DFT results

Within r2SCAN+rVV10, a two-dimensional structure of ordered MoS1.5Se0.5 (space group #11) (2L) is found to have an electron affinity of 4.1 eV. CsCl-type NiMn was studied in PBEsol, where its density of states within about 0.4 eV of the Fermi level equals 0.801 states/eV per atom, its spin polarisation near the Fermi level equals -39.38 % and its largest spin moment on one atom equals 3.328 μB. Within GLLB-SC, the (110) zincblende Si0.5Ge0.5 surface (hydrogen-terminated film, 9.8 Å thick) is found to have a calculated smallest direct gap of 1.690 eV. Within r2SCAN+SOC, the (11-20) intermetallic PtCuAl4 surface (space group #166) (film thickness 6.2 Å) (remark: doubtful) is found to have a density of states within about 0.2 eV of the Fermi level of 0.394 states/eV per atom. Sn2GeC (space group #115) was studied in PBEsol, where its density equals 6.196 g/cm³, its mean distance to the nearest neighbour equals 2.348 Å, its mean distance from C to its 4 nearest neighbours equals 2.276 Å and its mean distance from Ge to its 4 nearest neighbours equals 2.563 Å. Within PBEsol, Sr2ZrTiO6 (space group I4/m) is found to have a volume of 13 Å³/atom. Within MACE-MPA-0 (machine-learned potential), ordered LuTa0.5Nb0.5O4 (space group #3) is found to have a volume of 12 Å³/atom. the (0001) intermetallic MoPb2 surface (space group #181) (film thickness 5.0 Å) was studied in EAM (force field), where its surface energy equals 0.1 J/m2. Within PBEsol, the (001) surface of tetragonal WSi2 (space group I4/mmm) (15.6 Å film) is found to have a surface energy of 2.8 J/m2. Measurements on TiO2 (Pbcn) find an optical gap of 3.18 eV (nanostructure, roughly, taken as an indirect gap, at an unstated temperature, by EELS and diffuse reflectance, on a nanocrystalline powder). the (010) TiO2-II surface (space group #60) (film thickness 8.1 Å) was studied in LDA, where its calculated band gap equals 2.6 eV. A sheet of La2GeBr2 (space group R-3m) (1 layer) was studied in LDA, where its calculated smallest direct gap equals 0.419 eV. Within WC, the point defect Hf_Si× (next to 6 Hf and 2 Si) in C49 HfSi2 (space group #63) (30-atom simulation cell, Si-rich chemical potentials) (remark: doubtful: it includes the strain energy of another functional's geometry) is found to have a defect formation energy of 3.2 eV. In experiments on CdS (P63mc), the electron affinity is 4.5 eV. Within PBE, the (110) cubic CdS surface (space group #216) (film thickness 4.2 Å) is found to have an electron affinity of 3.9 eV. Within HSE06@PBE, BiSbTe3 (space group #10) is found to have a calculated band gap of 0.5 eV. Na2SbNbO6 (space group Fm-3m) was studied in PBE, where its mean electron mass equals 0.35 m_e. In2PAs (space group I-42d) was studied in PET-OMat-S (machine-learned potential), where its elastic constant C44 equals 38.39 GPa, its Poisson's ratio (Hill average) equals 0.267, its Vickers hardness (empirical estimate) equals 4.370 GPa, its longitudinal speed of sound in a polycrystal equals 4.279 km/s, its transverse speed of sound in a polycrystal equals 2.412 km/s and its elastic Debye temperature equals 263.1 K. Within r2SCAN, Mo substituting for Ta in C15 TaCo2 (space group Fd-3m) (25% Mo) is found to have a density of states within about 0.4 eV of the Fermi level of 1.001 states/eV per atom, a spin polarisation near the Fermi level of -11.67 % and a largest spin moment on one atom of 1.550 μB. A neutral H interstitial in MgZn3Te4 (space group P-43m) (32-atom cell, from the pure elements) was studied in PBE, where its defect formation energy equals 1.7 eV. Within PBEsol, Ba2SrSi6 (space group P-3m1) is found to have an elastic constant C33 of 71.68 GPa, an elastic constant C44 of 52.14 GPa, a Poisson's ratio (Hill average) of 0.232, a longitudinal speed of sound in a polycrystal of 5.175 km/s, a transverse speed of sound in a polycrystal of 3.057 km/s and an elastic Debye temperature of 350.2 K. Within PW91, the point defect Va_N× (next to 3 Hf and 3 Ti) in Ti2HfCN2 (space group #156) (calculated in a cell of 24 atoms) is found to have a density of states within about 0.4 eV of the Fermi level of 0.351 states/eV per atom. A two-dimensional structure of ordered Zr0.5Ti0.5NCl (space group #10) (2L) was studied in HSEsol, where its electron affinity equals 5.3 eV. The point defect Va_Sb× in BaMn2Sb2 (barium manganese antimonide) (space group #139) (calculated in a cell of 25 atoms) was studied in PBEsol (remark: doubtful: the moment doesn't fit the electron count, so bands are partly filled on this k-mesh), where its net spin moment of the cell equals 0.852 μB and its largest spin moment on one atom equals 3.556 μB. ordered Hf0.5Ti0.5C (space group #166) was studied in PBE, where its calculated band gap equals 0.0 eV. As measured, HfN (Fm-3m) has a work function of 3.7 eV. The (001) surface of rock-salt HfN (space group Fm-3m) (6.7 Å film) was studied in PBEsol, where its work function equals 2.3 eV.